Task: estimate the PET-OMat-S (machine-learned potential) result for the cesium potassium gold phosphide CsKAuP in No. 11.
Answer: volume 33.4 Å³ per atom

Task: estimate the HSE06 result for WSi$_3$C$_4$ in No. 38.
Answer: volume 11.0 Å³ per atom

In experiments on unstrained CuAlO2 (P63/mmc), the volume is 9.99 Å³/atom (diffraction).
Q: What does PBEsol give for 2H-copper aluminum oxide in No. 194 (under biaxial strain of -3.6% in the (11-20) plane)?
A: The volume is 9.4 Å³ per atom.

Task: estimate the PET-OMAD-S (machine-learned potential) result for intermetallic Ir$_2$PdZn$_4$ in No. 139.
Answer: volume 14.8 Å³ per atom

Measurements on unstrained Li2O (Fm-3m) find a volume of 8.23 Å³/atom (diffraction).
Q: What does LDA give for lithium oxide (Li$_2$O) in No. 225 (under biaxial strain of +1.6% in the (110) plane)?
A: The volume is 8.0 Å³ per atom.

Task: estimate the PBEsol result for Hf3ZrAu4Al4 in Imm2 (remark: doubtful: it relaxed to a cell whose proportions differ from the given one's by over 8%).
Answer: volume 17.8 Å³ per atom

Task: estimate the MACE-MPA-0 (machine-learned potential) result for cesium orthoborate (Cs$_3$BO$_3$) in No. 176.
Answer: volume 30.3 Å³ per atom

Task: estimate the r2SCAN result for intermetallic CaAu$_3$Al$_2$ in No. 191.
Answer: volume 19.4 Å³ per atom

Q: What does HSE06 give for Ga3AlPN3 in Pm?
A: The volume is 13.1 Å³ per atom.

Experimentally, GaSe (P63/mmc) has a volume of 24.13 Å³/atom (diffraction).
Task: estimate the r2SCAN50 result for GaSe in Pnnm.
Answer: volume 25.7 Å³ per atom

Task: estimate the PBEsol result for BaSrBiTaO$_6$ in No. 8.
Answer: volume 15.1 Å³ per atom

Task: estimate the PBEsol result for ZrCr$_2$SiC$_4$ in No. 156.
Answer: volume 11.4 Å³ per atom